According to HSE12, a (100)-oriented film of Mg<sub>2</sub>BaGe<sub>2</sub> (~9 Å thick, outermost Mg replaced by Cd) has a computed bandgap energy of 0.00 eV. According to optB88-vdW, V<sub>Mn</sub><sup>0</sup> (next to 4 Fe and 4 Mn) in FeMn<sub>2</sub>As (#216) (32 atoms per supercell, pure elements as reference) (remark: doubtful: it includes the strain energy of another functional's geometry) has a formation enthalpy of -0.16 eV. According to HSE06, the (010) surface of Bi2InS4Cl (C2/m) (9.7 Å film) has an ionization energy of 6.29 eV. According to PBEsol, CuYP (#109) (remark: without LO-TO splitting) has a highest-frequency Γ mode without LO–TO splitting of 372 cm-1. According to HSE06, a (10-10)-oriented film of CuNi<sub>2</sub>Co<sub>2</sub> (about 8 Å thick, orientation given in the ordered crystal's axes, with palladium in place of the outermost nickel) has a vacuum work function of 4.07 eV. At the OFR2 level, Sc<sub>2</sub>SbAsS<sub>6</sub> (#6) shows an electron effective mass of 0.74 m_0. At the PBEsol level, V<sub>Nb</sub><sup>0</sup> in Mn<sub>3</sub>Nb<sub>6</sub>O<sub>11</sub> (#164) (40 atoms per supercell, pure elements as reference) (remark: not the ground state) shows a formation enthalpy of 3.14 eV. At the HSE06 level, Sb<sub>Pb</sub> (site 2 of 4) in SnPb<sub>4</sub>Se<sub>4</sub>Te (#8) (site fraction 1/12) shows a computed width of the largest electronic gap close to E<sub>F</sub> of 0.565 eV and a computed HOMO-LUMO energy gap ΔE<sub>HL</sub> of 0.000 eV. As measured, undoped SnPb4Se4Te (alloy, Fm-3m) has a band gap of 0.14 eV (300 K, handbook value). According to TASK, a neutral As-on-Sn antisite in SnAs (I4mm) (32-atom cell) has a density of states within about 0.4 eV of the Fermi energy of 0.243 states/eV per atom. At the OFR2 level, Sb<sub>Rh</sub><sup>0</sup> (site 2 of 2) in Rh<sub>2</sub>Sb (#62) (calculated in a cell of 24 atoms) shows a density of states within about 0.4 eV of the Fermi energy of 0.530 states/eV per atom. According to OFR2, As<sub>Se</sub> (site 9 of 9) in MoTa<sub>4</sub>SSe<sub>9</sub> (#8) (site fraction 1/27) has a density of states within about 0.4 eV of the Fermi energy of 0.621 states/eV per atom. At the HSE06 level, CaKRbH<sub>4</sub> (#107) shows a computed bandgap energy of 4.51 eV.